Simulation summary

## wurtzite boron phosphide, at 10 GPa
GFN1-xTB (tight binding) results
volume per atom: 11.3 Å³ per atom
experiment: BP (F-43m) at ambient pressure: volume 11.77 Å³/atom (diffraction)

## cesium iron selenide (CsFeSe₂) (space group Immm, orthorhombic), spins ferromagnetic
DFT (PBE) results
formation energy from the elements: -0.70 eV per atom

## hafnium titanium vanadium oxide (Hf₂TiVO₈) (space group P2, monoclinic), +2.4% uniaxial strain along [010]
MACE-MPA-0 (machine-learned potential) results
elastic strain energy: 3.488 meV per atom
uniaxial normal stress (compression negative): 3.641 GPa

## K₄AgAuSbAs (space group Cm, monoclinic), -0.75% biaxial strain in the (001) plane
PBEsol+D3 results
direction-averaged hole mass m_h (harmonic mean): 1.340 mₑ

## L1₀-ordered AuAg, -0.5% biaxial strain in the (100) plane
DFT (PBE) results
calculated band gap: 0.00 eV

## Sn₂GeSiO₈ (space group Cmmm, orthorhombic), +2.4% uniaxial strain along [001], other dimensions held
GW (G₀W₀@PBE) results
calculated band gap: 2.69 eV

## strontium copper tungstate (space group Fm3̄m, cubic)
RPBE results
density of states within about 0.2 eV of the Fermi energy: 0.404 states/eV per atom

## silicon carbide (space group P6₃/mmc, hexagonal)
WC results
remark: doubtful: it includes the strain energy of another functional's geometry
ΔE (vs. P63mc phase): 738.7 meV per atom